1. Mg3Zn3S5Se (P3m1, #156): PET-OMat-S (machine-learned potential) lowest zone-centre optic mode frequency (negative when imaginary) 32.70 cm⁻¹
2. SnSi2O6 (C222, #21): r2SCAN mean atomic volume 16.1 Å^3/atom
3. Ga3P2As (P3m1, #156), under biaxial strain of +1.6% in the (0001) plane: PBEsol length of lattice vector a 3.959 angstrom, c-axis lattice parameter 9.476 angstrom, theoretical density 4.468 g/cc, average distance from each atom to its closest neighbor 2.378 angstrom, shortest P–neighbor distance in the first coordination shell 2.354 angstrom, longest P–X distance (X = first-shell neighbor) 2.402 angstrom
4. Ta2NbCrN4 (P3m1, #156), under biaxial strain of -0.75% in the (11-20) plane: SevenNet-0 (machine-learned potential) (remark: doubtful: it relaxed to a cell whose proportions differ from the given one's by over 8%) mean atomic volume 11.9 Å^3/atom
5. cubic HfO2: SevenNet-0 (machine-learned potential) Voigt–Reuss–Hill shear modulus 105.7 GPa, Hill Young's modulus EH 276.3 GPa, C11 481.9 GPa, C12 117.2 GPa, C44 72.17 GPa, ν_VRH 0.307; vs experiment: HfO2 (P21/c): shear modulus = 109.2 GPa (powder, sonic resonance at room temperature); HfO2 (phase not stated): Young's modulus = 220 GPa, Poisson's ratio = 0.2
6. RbPt2S3 (R-3m), on the lattice of KPt2S3: rSCAN theoretical smallest valence-to-conduction band gap at the same k-point 1.349 eV
7. TaRuRhCo (Pmmm, #47), -1.5% [010] uniaxial strain: PET-OMat-S (machine-learned potential) lowest zone-centre optic mode frequency (negative when imaginary) 128.9 cm⁻¹
8. MoAs (P63/mmc, #194): PBE mean atomic volume 16.3 Å^3/atom